In5N4As [#119]; HSE12s; volume 17.4 Å³/atom
zinc-blende CdS; PET-OMat-S (machine-learned potential); volume 26.1 Å³/atom [lab value: volume = 24.81 Å³/atom (diffraction)]
Mn2B2Si [#65]; SCAN+rVV10 (remark: doubtful: the cell isn't fully relaxed); volume 8.3 Å³/atom
VInSe2 [#187]; OFR2; volume 21.2 Å³/atom
GaRh2CaSi [#107], at 10 GPa; OFR2; volume 15.9 Å³/atom
wurtzite AlSb; PBEsol; volume 29.2 Å³/atom [lab value: AlSb (F-43m): volume = 28.86 Å³/atom (diffraction)]
LuCdPO [R-3m]; PBEsol; volume 17.2 Å³/atom
Ga5PN3Sb [#160]; r2SCAN; volume 16.4 Å³/atom